Calculated properties

## Cs3K3ZnSe4 in P63mc
PBE0 results
calculated energy gap: 3.1 eV

## B3 MgO(110) surface, 21.2 Å thick
HSE06+D3(BJ) results
calculated energy gap: 4.5 eV
observed: bulk MgO (Fm-3m): band gap = 8.0 eV (probably optical gap)

## WS2 in #194
HSE06 results
calculated energy gap: 1.5 eV
observed: band gap = 1.4 eV (indirect, bulk)

## ZrMo2O8 in #164
PBE+D3(BJ) results
calculated energy gap: 3.1 eV

## TiO2 in #194
LDA results
calculated energy gap: 3.3 eV
observed: TiO2 (phase not stated): band gap = 3.1 eV (298 K)

## ordered Ge0.5Si0.5P in #8
HSE06@PBE results
calculated energy gap: 0.8 eV

## RbNaS3 in #36
HSE06@PBE results
calculated energy gap: 2.3 eV

## Sr2LaTaAs4 in C2/m, (100) surface, 21.4 Å film
r²SCAN results
calculated energy gap: 0.0 eV

## antifluorite Li2Se in #225
HSE06 results
calculated energy gap: 3.8 eV

## Sr2PH(11-20) surface in #156, 8.8 Å thick
PBEsol results
calculated energy gap: 1.3 eV

## wurtzite InN in P63mc, (11-20) surface, 3.5 Å film
HSE06 results
calculated energy gap: 2.0 eV
observed: bulk InN (wurtzite, P63mc): band gap = 0.7 eV (298 K, approximate)

## ordered Sc0.4In0.4Al0.2N(010) surface in #44, 4.6 Å thick
PBE results
calculated energy gap: 0.9 eV

## InAl2P3(11-20) surface in #156, 7.9 Å thick
PBE+D3(BJ) results
calculated energy gap: 1.4 eV

## ordered PdGe0.5Si0.5(010) surface in #11, 3.5 Å thick
PBE results
calculated energy gap: 0.0 eV

## wurtzite SnC
PBE+D3 results
calculated energy gap: 1.0 eV

## wurtzite MgSe in P63mc, (11-20) surface, 6.3 Å film
HSE06@PBE results
calculated energy gap: 3.8 eV
observed: bulk MgSe (zincblende, F-43m): band gap = 4.0 eV

## ordered Sb2Se1.25S0.25Te1.5 in #1
r²SCAN+D3(BJ) results
calculated energy gap: 0.2 eV

## rock salt BaS(110) surface in #225, 11.2 Å thick
HSE06 results
calculated energy gap: 2.5 eV
observed: bulk BaS (Fm-3m): band gap = 4.0 eV

## C3Si in R3m
PW91 results
calculated energy gap: 1.5 eV

## WSSe in Pm
PBE0@PBE results
calculated energy gap: 1.9 eV
observed: WSSe (P3m1): optical gap = 1.89 eV (film, 1 layer, 4 K, reflectance contrast and photoluminescence)

## Ge2SiH, two-dimensional structure, chlorine replacing the outermost hydrogen
r²SCAN results
calculated energy gap: 1.0 eV

## NiCu2(110) surface in #12, 4.9 Å thick
PBE results
calculated energy gap: 0.0 eV

## KPb in #123
LDA results
calculated energy gap: 0.0 eV

## ordered Na0.5Li1.5CO3 in #12
RPBE+D3 results
calculated energy gap: 4.3 eV